DFT results

AlH2(N(CH3)2)* → AlH(N(CH3)2)* + H* on Al-terminated Al3Ta(110) | harmonic transition-state theory on rev-vdW-DF2 (remark: this method missed its lab check on barriers) | 200 °C forward rate constant, log10(k/s⁻¹) 6.9 | 300 °C forward rate constant, log10(k/s⁻¹) 8.2 | 400 °C forward rate constant, log10(k/s⁻¹) 9.1 | log10 of the reactive sticking coefficient at 300 °C 0.0
InAuCa (space group Pnma, No. 62), axes b < a < c | r2SCAN meta-GGA | a 7.379 Å | b-axis lattice constant 4.627 Å | unit cell dimension c 8.399 Å [experimental value: a = 7.382, b = 4.594, c = 8.394 Å (diffraction, on the paper's own axes)]
aqueous-phase rupture of the Si–O linkage in Si(OH)F2-OSiH3, a cluster mimicking SiO2, by OH⁻ in the presence of N(CH3)4⁺, 3 further explicit waters, etchant at 1 mol/L, its parts already together, associative path | PBE0-D3(BJ)/SMD//B3LYP-D4 (remark: this method missed its lab check) | maximum Gibbs energy rise from the reactants or any minimum to a later transition state at 25 °C 57.8 kJ mol⁻¹ | log₁₀(k_TST/s⁻¹) per bond (25 °C, [preassociated etchant] = 1 M) 2.7
CuCl (110), top Cu atom (originally bonded to 3 Cl) carrying 1 CNCH3, 1.60 nm² cell | r²SCAN+rVV10 (remark: the whole slab distorted, so it may not be the real surface) | q_Bader(Cu) 0.70 e | Q_Bader(ligands, total) 0.02 e | outward relaxation of the Cu atom 0.80 Å | d_min(Cu–surface) 2.35 Å | number of remaining Cu–surface bonds 3